First-principles data

formula & symmetry & system & functional & remark & result & expt. \\
\hline
TiVO3 & R3c & biaxially strained by -1% in the (10-10) plane & r²SCAN & - & largest local spin magnetic moment μ_spin 2.120 Bohr magnetons; E_strain 2.270 meV atom⁻¹; average of the two in-plane principal stresses (tension taken as positive) -3.252 GPa & - \\
TiTaWN3 & Pm & P = 1.5 GPa & rev-vdW-DF2 & - & D(E) averaged from about 0.4 eV below to about 0.4 eV above E_F 0.202 states/eV per atom & - \\
rutile MgF2 & P42/mnm & - & GGA-PBEsol & - & cell volume per atom 11 Å3/atom & volume = 10.73 Å³/atom (diffraction) \\
Mn6In2CN & P4/mmm & - & PET-OMat-S (machine-learned potential) & - & cell volume per atom 12 Å3/atom & - \\
ordered AlP0.5As0.5 & Cc & - & GGA-PBE & - & directional harmonic mean hole mass ⟨1/m_h*⟩⁻¹ 0.292 m₀ & - \\
NiO & - & sheet & GGA-PBEsol & doubtful & total magnetic moment per atom 0.6 Bohr magnetons per atom & - \\
Li2Mn3GaO8 & R-3m & P = 12 GPa & r²SCAN & - & D(E) averaged from about 0.4 eV below to about 0.4 eV above E_F 0.172 states/eV per atom; spin polarization near the Fermi level -92.08 %; largest local spin magnetic moment μ_spin 2.528 Bohr magnetons & - \\
Mg2HfTiO6 & Fm-3m & - & MACE-MPA-0 (machine-learned potential) & - & wavenumber of the lowest-lying optical phonon at the Brillouin zone centre (negative if imaginary) -300.2 1/cm & - \\
RhAgCd4 & I4/mmm & - & GGA-PBEsol & - & cell volume per atom 21 Å3/atom & - \\
HfV2O7 & Pa-3 & +2.4% biaxial strain in the (111) plane & HSE & - & calculated E_gap 4.0 eV & - \\
L10 NiPt & P4/mmm & - & DFT-LDA & - & total magnetic moment per atom 0.5 Bohr magnetons per atom & Ni0.5Pt0.5 (alloy, Fm-3m): saturation moment per atom = 0.22 μB (average moment per atom) \\
LiAgO & R3m & - & r²SCAN & - & cell volume per atom 12 Å3/atom & - \\
BaZrTe3 & P6_3/mmc & - & HSEsol & - & calculated E_gap 0.0 eV & - \\
NbW2C3 & P6_3/mmc & - & PW91 & - & E_form -0.1 eV per atom & - \\
InGa2As3 & Imm2 & P = 1.5 GPa & GFN1-xTB (tight binding) & - & cell volume per atom 24 Å3/atom & - \\
SrSnHfZrO6 & R3m & biaxially strained by -1.5% in the (0001) plane, cell otherwise fixed & GGA-PBE & - & E_strain 7.632 meV atom⁻¹; average of the two in-plane principal stresses (tension taken as positive) -5.377 GPa & - \\